| Compound | Symmetry | measured | Theory | Result |
|---|---|---|---|---|
| Mg4S2SeTe | #115 | - | r2SCAN meta-GGA | ΔHf -1.4 eV/atom |
| Sb | I41/amd | Sb (R-3m): volume = 29.99 Å³/atom (78 K, diffraction) | r2SCAN meta-GGA | mean atomic volume 29 Å3/atom |